{"compound": "Sm₂CN₂O₂", "space_group": "P3̄m1", "method": "PBEsol", "lattice constant a [Å]": 3.796, "lattice constant c [Å]": 8.143, "density [g/cm³]": 6.092, "mean distance to the nearest neighbour [Å]": 1.834, "measured": "a = 3.828, c = 8.267 Å (powder X-ray diffraction)"}